| formula | symmetry | case | functional | remark | result | expt. |
|---|---|---|---|---|---|---|
| WCr10 | C2/m | - | HSEsol | - | calculated band gap 0.00 eV | - |
| Sr4Hf3O10 | I4/mmm | at 5 GPa | PBEsol | - | electron effective mass 0.47 m_e | - |
| YPd4Cu2Si | R-3m | +1.5% biaxial strain in the (0001) plane, other dimensions held | v2-sregTM | - | density of states within about 0.2 eV of the Fermi level 0.478 states/eV per atom | - |
| ZnTa2O6 | C2 | -1.2% biaxial strain in the (001) plane | r2SCAN | - | volume 12.3 Å³/atom | unstrained ZnTa2O6 (Pbcn): volume = 11.32 Å³/atom (diffraction) |
| Ca2ZrO4 | I4/mmm | - | rigid-ion Morse (force field) | without LO-TO splitting | highest zone-center phonon 978 cm-1 | - |
| Ge3Cl8 | F-43c | at 4 GPa | PBEsol+D3(BJ) | - | hole mass (harmonic mean over directions) 4.859 m_e | - |
| BiAlO3 | Pcca | - | MS1 | - | calculated smallest direct gap 2.564 eV | - |
| Ir2Sb5O12 | C2/m | - | PBEsol | doubtful: the average over energy may be far from the value at the Fermi level itself, and can even change the other way | density of states within about 0.4 eV of the Fermi level 0.213 states/eV per atom | - |
| ZnTiF6 | R-3 | - | SCAN0 | - | calculated smallest direct gap 7.574 eV | - |
| Tl3NbP2Cl2 | Fmm2 | - | rev-vdW-DF2 | - | volume 29.7 Å³/atom | - |
| LuVBiO | Pmma | - | SevenNet-l3i5 (machine-learned potential) | doubtful: it relaxed to a cell whose proportions differ from the given one's by over 8% | volume 20.6 Å³/atom | - |
| Cs2KNiF6 | Fm-3m | - | TM | - | volume 17.4 Å³/atom | - |
| Fe4Ir2GaGe | P-4m2 | - | PBEsol | - | elastic constant C13 206.4 GPa; elastic constant C33 268.8 GPa; elastic constant C44 115.6 GPa; largest spin moment on one atom 2.805 μB; Poisson's ratio (Hill average) 0.363; longitudinal speed of sound in a polycrystal 5.056 km/s | - |
| Mo2WVSe5Te3 | Pm | at 6 GPa | r²SCAN+D3(BJ) | - | longest distance from V to its first shell of neighbours 2.633 Å; change in volume -9.942 % | - |
| Ir3Fe | Cmcm | - | PBEsol | - | density of states within about 0.4 eV of the Fermi level 1.076 states/eV per atom; largest spin moment on one atom 2.316 μB | - |
| CdCu8 | I4/mmm | - | PBEsol | - | elastic constant C33 184.9 GPa; elastic constant C44 78.11 GPa; Poisson's ratio (Hill average) 0.351; longitudinal speed of sound in a polycrystal 4.810 km/s; transverse speed of sound in a polycrystal 2.306 km/s; elastic Debye temperature 335.3 K | - |
| AuInO2 | R-3m | - | PBEsol | - | volume 14.7 Å³/atom | - |
| SrMoFeP2 | I-4m2 | spins up-up-down | PBEsol | - | density of states within about 0.4 eV of the Fermi level 0.715 states/eV per atom; spin polarisation near the Fermi level -7.50 %; largest spin moment on one atom 1.738 μB | - |
| SnO | Pca2_1 | -1.5% uniaxial strain along [100] | rev-vdW-DF2 | - | onset of strong absorption (10 per μm) 2.621 eV; reflectance at 589 nm 26.77 %; refractive index at 589 nm 3.144; extinction coefficient at 589 nm 0.002; refractive index at 193 nm 1.680; extinction coefficient at 193 nm 1.248 | unstrained SnO (P4/nmm): refractive index = 2.78 (at 589 nm) |
| Au2InBi2 | P63/mmc | at 4 GPa | r2SCAN | - | lattice constant a 4.663 Å; lattice constant c 13.32 Å; density 12.27 g/cm³; mean distance to the nearest neighbour 2.826 Å; shortest distance from In to its first shell of neighbours 3.013 Å; longest distance from In to its first shell of neighbours 3.013 Å | - |
| Hf3Al5 | Pmmm | - | OFR2 | doubtful: it includes the strain energy of another functional's geometry | formation energy -0.42 eV/atom | - |
| WFeRu6 | P4/mmm | +1.12% shear strain between [001] and [110] | PBEsol+DMFT | not the ground state | largest lasting moment of a d shell in the paramagnet 1.192 μB; largest instantaneous moment of a d shell 2.163 μB; mass enhancement of the quasiparticles 1.633 | - |
| Cd5ZnS2Te4 | Cm | +1.5% biaxial strain in the (001) plane | MN15 | - | calculated band gap 2.19 eV | - |
| AlNb4Mo5 | P4/mmm | - | PET-OMat-S (machine-learned potential) | - | shear modulus (Hill average) 53.11 GPa; Young's modulus (Hill average) 146.4 GPa; elastic constant C11 293.2 GPa; elastic constant C12 145.0 GPa; elastic constant C13 151.6 GPa; elastic constant C33 315.7 GPa | - |